Simulation summary

| crystal | space group | method | remark | result | expt. |
|---|---|---|---|---|---|
| BrOTl | R$\bar{3}$m | hybrid DFT (HSE06) | - | calculated minimum direct band gap 1.24 eV | - |
| Ca$_{3}$GeS$_{2}$Se$_{2}$ | Cm | DFT (r2SCAN) | - | calculated minimum direct band gap 1.24 eV | - |
| F$_{2}$OSn | C2/c | hybrid DFT (HSE06) | - | calculated minimum direct band gap 3.98 eV | - |
| CN$_{2}$Pb$_{2}$S | C2/m | r²SCAN+rVV10 | - | calculated minimum direct band gap 1.87 eV | - |
| AsOsTe | P2$_{1}$/c | hybrid DFT (HSE06) | - | calculated minimum direct band gap 2.20 eV | - |
| Ba$_{4}$BrFN$_{2}$ | R$\bar{3}$m | hybrid DFT (HSE06) | - | calculated minimum direct band gap 1.88 eV | - |
| Cu$_{2}$Rb$_{2}$Se$_{4}$Ti | P4$_{2}$/nnm | r²SCAN+rVV10 | - | calculated minimum direct band gap 1.76 eV | - |
| tin(II) tungstate | Cc | hybrid DFT (HSE06) | - | calculated minimum direct band gap 1.73 eV | SnWO4 (β, cubic, P213): band gap 2.6 eV |
| O$_{6}$RbTe$_{2}$Y | P2$_{1}$/c | hybrid DFT (HSE06) | - | calculated minimum direct band gap 4.75 eV | - |
| HgPb2P2 | P-3m1 | hybrid DFT (HSE06) | - | calculated minimum direct band gap 1.39 eV | - |
| NaBiZn2Te4 | P-3m1 | hybrid DFT (HSE06) | - | calculated minimum direct band gap 2.11 eV | - |
| BaGaHSn | P3m1 | hybrid DFT (HSE06) | - | calculated minimum direct band gap 0.82 eV; density 5.62 g/cm³; energy above the convex hull of competing phases -21 meV atom⁻¹ | - |
| Ba2H3Cl | P-3m1 | hybrid DFT (HSE06) | - | calculated minimum direct band gap 3.52 eV | - |
| FeAsSe | P21/c | hybrid DFT (HSE06) | - | calculated minimum direct band gap 1.78 eV | band gap 0.6 eV (arsenopyrite type, ceramic, thermal gap, from data at 600-900 K, resistivity versus temperature) |
| KScSe$_{2}$ | R$\bar{3}$m | hybrid DFT (HSE06) | - | calculated minimum direct band gap 3.10 eV | - |
| CoH$_{5}$KLi | Amm2 | hybrid DFT (HSE06) | - | calculated minimum direct band gap 3.25 eV | - |
| neodymium dititanate | P$\bar{1}$ | hybrid DFT (HSE06) | 4f levels left out | calculated minimum direct band gap 4.61 eV | - |
| TlBi3O4Cl2 | Amm2 | hybrid DFT (HSE06) | - | calculated minimum direct band gap 2.90 eV | - |
| Li2Mg2S3 | R-3m | DFT (r2SCAN) | - | calculated minimum direct band gap 4.45 eV | - |
| Rb2Po2O5 | Ima2 | hybrid DFT (HSE06) | - | calculated minimum direct band gap 3.64 eV | - |
| ferric antimonate | Cmmm | hybrid DFT (HSE06) | - | calculated minimum direct band gap 3.33 eV | - |
| As$_{2}$Ca$_{2}$Cd | Cmc2$_{1}$ | hybrid DFT (HSE06) | - | calculated minimum direct band gap 1.58 eV | band gap 1.0 eV (UV/vis absorption) |
| B$_{16}$Li$_{5}$NdO$_{28}$ | P1 | DFT (r2SCAN) | 4f levels left out | calculated minimum direct band gap 5.47 eV | - |
| O$_{3}$Rb$_{2}$Th | C2/m | hybrid DFT (HSE06) | - | calculated minimum direct band gap 4.80 eV; density 6.16 g/cm³; energy above the convex hull of competing phases -72 meV atom⁻¹ | O3Rb2Th (cubic): density 6.069 g/cm³ (theoretical (X-ray) density) |
| chalcopyrite CdSiAs2 | I-42d | hybrid DFT (HSE06) | - | calculated minimum direct band gap 1.43 eV; density 5.03 g/cm³; energy above the convex hull of competing phases -51 meV atom⁻¹ | band gap 1.55 eV (chalcopyrite), density 5.12 g/cm³ (chalcopyrite, X-ray density, X-ray diffraction) |
| AlPS4 | P-42c | hybrid DFT (HSE06) | - | calculated minimum direct band gap 4.14 eV | - |
| O$_{5}$Sc$_{2}$Zr | P$\bar{1}$ | DFT (r2SCAN) | - | calculated minimum direct band gap 4.36 eV | - |
| ClGeI$_{2}$Tl | Pc | hybrid DFT (HSE06) | - | calculated minimum direct band gap 1.52 eV | - |
| antimonyl bromide | Ama2 | hybrid DFT (HSE06) | - | calculated minimum direct band gap 2.85 eV | - |
| lithium aluminum hexafluoride | R$\bar{3}$ | DFT (PBEsol) | - | calculated minimum direct band gap 8.29 eV | - |
| RbNaSe | P4/nmm | hybrid DFT (HSE06) | - | calculated minimum direct band gap 3.03 eV | - |
| olivine-type cadmium orthogermanate | - | DFT (r2SCAN) | - | calculated minimum direct band gap 1.75 eV | - |